hafnium germanate (R-3m); PBEsol; V/N 10 Å3/atom; vs experiment: HfGeO4 (I41/a): volume = 10.34 Å³/atom (diffraction)
Pb₂Ti₂P₃F₃ (Pmmm); SevenNet-0 (machine-learned potential); V/N 18 Å3/atom
Ta₂Se₅ (I4/mmm); MACE-MPA-0 (machine-learned potential); V/N 40 Å3/atom
simple cubic elemental tin; vdW-DF-cx; V/N 29 Å3/atom; vs experiment: Sn (I41/amd): volume = 27.05 Å³/atom (diffraction)
GaAlP2 (R3m), +3% biaxial strain in the (0001) plane; GFN1-xTB (tight binding); V/N 23 Å3/atom
Cd₃Zn₅S₅Se₃ (Cm), [010] axis strained uniaxially by +1.6%; PBE; V/N 24 Å3/atom
hcp hafnium metal (P6₃/mmc); vdW-DF2; V/N 23 Å3/atom; vs experiment: volume = 22.38 Å³/atom (diffraction)
AuAg₂Sb₃ (Amm2); PET-OMat-S (machine-learned potential); V/N 24 Å3/atom
MgHgI₄ (P-4m2), +0.75% isotropic strain within the (001) plane; CHGNet 0.3.0+D3(BJ) (machine-learned potential); V/N 39 Å3/atom
B2 BeNi; PBE; V/N 9 Å3/atom
Al2SeS (P-3m1); PBE+D4; V/N 23 Å3/atom
Mg3ZnO4 (P4/mmm); PBEsol; V/N 9 Å3/atom
Na₂PtH₄ (I4/mmm), -1.5% isotropic strain within the (100) plane; PBEsol; V/N 12 Å3/atom; vs experiment: unstrained Na2PtH4 (I4/mmm): volume = 13.49 Å³/atom (diffraction)
GaAlSe₃ (R3c); PBE; V/N 22 Å3/atom
MnPd2Ni (Pmm2); PBEsol; V/N 13 Å3/atom
TaMoS₄ (Pm), +1.2% isotropic strain within the (001) plane; PBE+D3(BJ); V/N 18 Å3/atom
anatase titanium(IV) oxide, -1.5% isotropic strain within the (001) plane; PBE; V/N 12 Å3/atom; vs experiment: unstrained TiO2 (I41/amd): volume = 11.37 Å³/atom (298 K, diffraction)
Ga₄PBi₂Sb (I-42m); PBEsol; V/N 28 Å3/atom
Na₂PdI₆ (I4/mmm); vdW-DF-C09; V/N 35 Å3/atom
Pd₂SnSi (Pmn2₁); rev-vdW-DF2; V/N 18 Å3/atom
PbGeCO (R3m); PBEsol; V/N 16 Å3/atom
HfZr₃O₈ (Pm), -1.2% isotropic strain within the (001) plane; PBEsol; V/N 12 Å3/atom
In₅AlN₆ (P-4m2), +0.75% isotropic strain within the (001) plane; PET-OMAD-S (machine-learned potential); V/N 15 Å3/atom
MoSeTe (R3m), -1.2% biaxial strain in the (0001) plane; PBE+D3(BJ); V/N 21 Å3/atom